{"formula": "tetragonal ordered Ga₀.₅Al₀.₅Bi", "sg": "I-42d", "xc": "PBEsol", "E_f [eV per atom]": 0.08}
{"formula": "monoclinic Cd₆Te₅Se", "sg": "Cm", "case": "+2.25% biaxial strain in the (010) plane, other dimensions held", "xc": "HSE06", "remark": "without LO-TO splitting", "maximum zone-center phonon frequency (no LO-TO splitting) [cm-1]": 158}
{"formula": "rhombohedral ordered Sn₀.₁Ge₀.₉", "sg": "R3m", "xc": "r2SCAN", "E_f [eV per atom]": 0.03}
{"formula": "Sc4Sb2AsTe", "sg": "Cmmm", "xc": "SG4", "cell volume per atom [Å3/atom]": 23.2}
{"formula": "rhombohedral ordered Ga₀.₄Al₀.₆P₀.₆Sb₀.₄", "sg": "R3m", "xc": "r2SCAN", "computed band gap [eV]": 0.16}
{"formula": "orthorhombic BaN₆", "sg": "Fddd", "xc": "optPBE-vdW", "electron effective mass [m_0]": 0.84}
{"formula": "monoclinic BaC₂", "sg": "C2/m", "case": "on the lattice of CaC2", "measured": "unstrained BaC2 (I4/mmm): highest zone-centre phonon 1832 cm⁻¹ (powder)", "xc": "PET-MAD-S 1.6+D3(BJ) (machine-learned potential)", "remark": "doubtful: a control may not isolate what it is meant to, or may not be quite as described; without LO-TO splitting", "maximum zone-center phonon frequency (no LO-TO splitting) [cm-1]": 1966}
{"formula": "orthorhombic ordered Sc₀.₂₅Ga₀.₂₅Al₀.₅N", "sg": "Cmmm", "case": "-1% biaxial strain in the (100) plane", "xc": "PET-OMat-S (machine-learned potential)", "orientation-averaged phonon thermal conductivity at 300 K [W/(m K)]": 13.08, "Tr(κL)/3 at 300 K with zero isotopic mass variance [W/(m K)]": 13.15}
{"formula": "rhombohedral Ti₃TaHf₂N₆", "sg": "R32", "xc": "SevenNet-l3i5 (machine-learned potential)", "VRH shear modulus G [GPa]": 129.0, "modulus of elasticity (Hill average) [GPa]": 338.5, "c11 [GPa]": 498.9, "c12 [GPa]": 211.1, "c13 [GPa]": 187.7, "c33 [GPa]": 532.5}
{"formula": "CaTiO3", "sg": "R-3", "measured": "CaTiO3 (Pnma): volume 11.18 Å³/atom (298 K, diffraction)", "xc": "MACE-MPA-0 (machine-learned potential)", "cell volume per atom [Å3/atom]": 12.4}
{"formula": "In3Al2AsSb4", "sg": "R3m", "case": "-1% biaxial strain in the (0001) plane", "xc": "r2SCAN", "lowest optical-branch frequency at the BZ center (negative for an imaginary mode) [cm-1]": 28.71}
{"formula": "tetragonal SnZnNa₂S₄", "sg": "I-42m", "measured": "SnZnNa2S4 (tetragonal, I-4): band gap 3.1 eV", "xc": "r2SCAN+D3(BJ)+SOC", "computed band gap [eV]": 1.90}